Experiment gives O3 Pb1 Zr1 (Pbam) a volume of 14.27 Å³/atom (100 K, diffraction). vdW-DF-cx predicts that O3 Pb1 Zr1 [Pnma, #62] has a cell volume per atom of 14.2 Å³/atom.

rev-vdW-DF2 predicts that Mg1 Se1 Sn1 Te1 [P-6m2, #187] has an average DOS within approximately ±0.2 eV of the Fermi level of 0.579 states/eV per atom.

LDA gives Al3 N8 V3 [P-6, #174] (sheared by +1.5% between the [1-100] and [0001] axes) an E_strain of 0.370 meV/atom and a shear component of the stress tensor of 0.646 GPa.

PBE gives Cl2 P2 V1 W1 [P-6m2, #187] a computed bandgap of 0.00 eV.

SCAN predicts that Zr2CN [Fmmm] (remark: doubtful: it includes the strain energy of another functional's geometry) has a ΔHf of -1.58 eV per atom.

PBEsol gives Ge2 Ni1 Pd1 [P21/m, #11] (uniaxial strain ε = -1.5% along [010]) a cell length a of 5.552 Å, a cell length b of 3.456 Å, a lattice parameter c of 6.034 Å, a volumetric mass density of 8.902 g/cm^3, an average nearest-neighbour interatomic distance of 2.387 Å and a d_min(Pd–first shell) of 2.489 Å.

LDA predicts that matlockite-type SrFCl [P4/nmm, #129] has a conduction-band effective mass of 0.54 m_e.

LDA gives an ultrathin sheet of Te2 W1 a computed bandgap of 1.24 eV.

PET-OMAD-S+D3(BJ) (machine-learned potential) predicts that ZrSiC2 [P63mc] (-1.2% biaxial strain in the (0001) plane) has an E_strain of 3.171 meV/atom and a mean in-plane stress σ∥ (positive = tensile) of -3.351 GPa.

r2SCAN+D3(BJ) predicts that Ba2C [R-3m] (on the lattice of Ba2N) has a ⟨vF⟩ of 1.743 10⁵ m/s.

PET-MAD-S 1.6 (machine-learned potential) gives ordered PbS0.5Se0.5 [R-3m, #166] (under biaxial strain of +4.5% in the (0001) plane) a lowest optical phonon frequency at Γ (imaginary shown as negative) of -41.23 cm^-1.

PBE+D3(BJ)-ATM+SOC gives an ultrathin sheet of Ge1 S1 Se1 (+4% in-plane biaxial strain) an E_strain of 33.64 meV/atom and a mean in-plane 2D stress (positive = tensile) of 3.432 N/m.

Measurements on LiNbO3 (R-3) find a highest zone-centre phonon of 738 cm⁻¹ (powder, Raman scattering). SevenNet-0 (machine-learned potential) predicts that ferroelectric LiNbO3 [R3c] (remark: without LO-TO splitting) has a highest Γ-point phonon frequency of 837 cm^-1.

MACE-MPA-0 (machine-learned potential) gives ZrW4Ti3Si8 [Pm] (-0.75% uniaxial strain along [100]) (remark: doubtful: it relaxed to a cell whose proportions differ from the given one's by over 8%) an E_strain of 0.328 meV/atom and a stress along the uniaxial loading direction (positive for tension) of -0.973 GPa.

SevenNet-l3i5 (machine-learned potential) predicts that Ti2PtCu [P4/mmm] has a ΔHf of -0.50 eV per atom.

LAK gives Al6 As6 Ga1 N1 [Imm2, #44] a computed bandgap of 1.66 eV.

r2SCAN gives an ultrathin sheet of O1 Sn1 a conduction-band effective mass of 0.97 m_e.

PBE predicts that C1 N3 Zr4 [Pm-3m, #221] has a computed bandgap of 0.00 eV.

LDA gives Ba2 O9 Sr1 Ti3 [P4mm, #99] a cell volume per atom of 12.0 Å³/atom.

PBEsol gives ordered YSc0.5In0.5N2 [R3m, #160] (under 16 GPa pressure) a conduction-band effective mass of 0.35 m_e.

LDA gives P1 Sb1 Zn3 [Cmme, #67] (under 16 GPa pressure) an average DOS within approximately ±0.4 eV of the Fermi level of 0.213 states/eV per atom.

Experiment gives PtSb2 (Pa-3) a density of 10.964 g/cm³ (300 K) and a = 6.44 Å. PBE gives pyrite-type PtSb2 [Pa-3, #205] a volumetric mass density of 10.39 g/cm^3, an average nearest-neighbour interatomic distance of 2.713 Å, a cell length a of 6.546 Å and an average nearest-neighbor distance at the 6-coordinate Pt site of 2.713 Å.

r2SCAN+D3(BJ) gives As2 Ga6 P3 Sb1 [P1, #1] (remark: doubtful: it includes the strain energy of another functional's geometry) a ΔHf of -0.40 eV per atom.

PET-MAD-S 1.6 (machine-learned potential) predicts that ordered TiSi0.75Ge0.25 [P2/m, #10] (uniaxial strain ε = +0.75% along [100]) has an E_strain of 0.210 meV/atom and a stress along the uniaxial loading direction (positive for tension) of 0.621 GPa.